RPBE+U gives NaKH2S2 (Pccm) (on the lattice of NaAgH2S2) a theoretical lowest direct bandgap of 3.534 eV.

PBE predicts that Cs₄V₂Ga₇ (No. 166) has a V/N of 30.9 A^3/atom.

PBE predicts that HfZrN₂ (No. 123) (remark: without LO-TO splitting) has a highest-frequency Γ mode without LO–TO splitting of 512 cm-1.

PBEsol gives Sc₂AlN₃ (No. 164) (+2% uniaxial strain along [11-20]) a strain energy of 4.598 meV/atom and a uniaxial stress (tension positive) of 7.265 GPa.

PBE gives SnGe2Si2 (R3m) (at 2 GPa) a V/N of 24.0 A^3/atom.

In the lab, Pt3Zn (Pm-3m) shows a volume of 14.75 Å³/atom (diffraction). PW91 gives L12 Pt₃Zn a V/N of 15.3 A^3/atom.

As measured, Nb2O5 (amorphous) has a band gap of 3.4 eV. HSE06@PBE predicts that niobium pentoxide (Nb₂O₅) (No. 55) has a theoretical electronic band gap of 4.44 eV.

PET-OMat-S+D3(BJ) (machine-learned potential) gives In2GaAs3 (I-4m2) a shear modulus (VRH average) of 27.46 GPa, a Hill-averaged Young's modulus of 70.96 GPa, a c11 of 99.50 GPa, a c12 of 26.28 GPa, a c13 of 44.66 GPa and a c33 of 80.97 GPa.

PBE+D3(BJ) gives HfSnS₂Se₂ (No. 10) (-1.5% biaxial strain in the (100) plane) a maximum first-shell Sn–neighbour separation r_max of 2.729 Å and a strain perpendicular to the (100) plane of 2.095 %.

PBE gives In₆P₄AsSb (No. 8) an E_f of -0.19 eV per atom.

PBE predicts that NbWV₂O₈ (No. 44) has a net magnetic moment μ of 0.37 Bohr magnetons per atom.

RPBE predicts that CsCl-type RuSi (Pm-3m) (-1% biaxial strain in the (001) plane) (remark: doubtful: the k-mesh, or the interpolation on it, may be too coarse) has a D(E) averaged from about 0.2 eV below to about 0.2 eV above EF of 0.136 states/eV per atom.

SevenNet-0 (machine-learned potential) gives InGa₂AlSb₄ (No. 25) (-2.25% biaxial strain in the (100) plane) a strain energy of 6.103 meV/atom and a mean biaxial stress (tension positive) of -1.374 GPa.

PBE gives La₂YLuO₆ (No. 6) (-3% uniaxial strain along [100]) a maximum first-shell Lu–neighbour separation r_max of 2.347 Å and a mean strain normal to the load axis of 0.809 %.

PBEsol gives Cd₂Zn₂S₃Se (No. 156) a theoretical electronic band gap of 1.09 eV.

PBE+D3(BJ) predicts that TaMoS₂Se₂ (No. 156) (at 3 GPa) has a ΔV/V0 of -4.841 %.

AM05 predicts that RbCuAlN₂ (No. 115) (-0.5% biaxial strain in the (001) plane) has a D(E) averaged from about 0.2 eV below to about 0.2 eV above EF of 0.560 states/eV per atom, a spin polarisation of the electronic states near the Fermi level of 22.35 % and a highest spin magnetic moment among all atomic sites of 0.242 Bohr magnetons.

PBE predicts that Sc2PBr2Cl (Pmmm) (+2% biaxial strain in the (010) plane) has a theoretical electronic band gap of 0.00 eV.

In experiments on Na3Sb (P63/mmc), the band gap is 1.1 eV (hexagonal, Na3As type, n-type). PBE0@PBE gives hexagonal sodium antimonide a theoretical electronic band gap of 1.61 eV.

PBE+U predicts that Ni₂WMoO₈ (No. 12) has a net magnetic moment μ of 0.33 Bohr magnetons per atom.

PBEsol predicts that silver(II) fluoride (AgF₂) (No. 136) has a D(E) averaged from about 0.2 eV below to about 0.2 eV above EF of 0.607 states/eV per atom.

Measurements on MgZnO2 (alloy, P63mc) find a band gap of 4.5 eV (film). optB88-vdW gives MgZnO₂ (No. 115) (+2.4% biaxial strain in the (001) plane, other dimensions held) a theoretical lowest direct bandgap of 1.917 eV.

LDA predicts that TaVS₂ (No. 166) has a D(E) averaged from about 0.2 eV below to about 0.2 eV above EF of 1.114 states/eV per atom, a mean Fermi speed of 3.253 10⁵ m/s and a highest spin magnetic moment among all atomic sites of 0.000 Bohr magnetons.

In the lab, unstrained AlSb (sphalerite, F-43m) shows a band gap of 1.6 eV (298 K). GW (G0W0 from LDA) predicts that AlSb (F-43m) (+3% biaxial strain in the (001) plane, other dimensions held) has a theoretical electronic band gap of 1.38 eV.